| Compound | Symmetry | Case | Theory | Calculated E_g (direct) [eV] | observed |
|---|---|---|---|---|---|
| omeiite (OsAs2) | Pnnm | - | HSEsol | 1.605 | - |
| AlBNAs | #160 | - | DFT-PBEsol | 0.568 | - |
| GaAlN2 | #156 | - | DFT-PBE | 2.696 | - |
| GeSi3 | R3m | - | DFT-PBE | 1.150 | - |
| PdCs2I2F4 | #12 | +2.4% biaxial strain in the (010) plane | HSE06@PBE | 1.538 | - |
| AlBN2 | #156 | - | GW (G₀W₀@PBE) | 6.460 | - |
| LaPb2TaO6 | Amm2 | - | DFT-HSE06 | 4.169 | - |
| Mo4SSe7 | #6 | -3% biaxial strain in the (001) plane | r²SCAN+rVV10 | 1.140 | - |
| sphalerite-type cadmium selenide | - | - | GW (G₀W₀@PBE) | 1.215 | band gap 1.7 eV (zincblende, 300 K) |
| AlGa4P5 | #119 | - | DFT-PBE | 1.621 | - |
| Mo2SSe3 | P3m1 | +1.5% biaxial strain in the (0001) plane | GW (G₀W₀@PBE) | 1.503 | - |
| rhombohedral lanthanum gallate | - | on the lattice of LaTiO3 | RPBE | 3.684 | unstrained LaGaO3 (Pnma): band gap 4.4 eV |
| indium(III) fluoride | #167 | - | GW (G₀W₀@PBE) | 7.512 | band gap 8.2 eV |
| galena (PbS) | Fm-3m | +1.2% uniaxial strain along [001] | DFT-r2SCAN | 0.703 | unstrained PbS (rocksalt, Fm-3m): smallest direct gap 0.41 eV (300 K, direct) |
| Li2ZrSeO6 | R-3 | on the lattice of Li2ZrTeO6 | HSE06@PBE | 3.844 | - |
| Pt2SrPbO6 | #187 | - | DFT-HSE06 | 2.868 | - |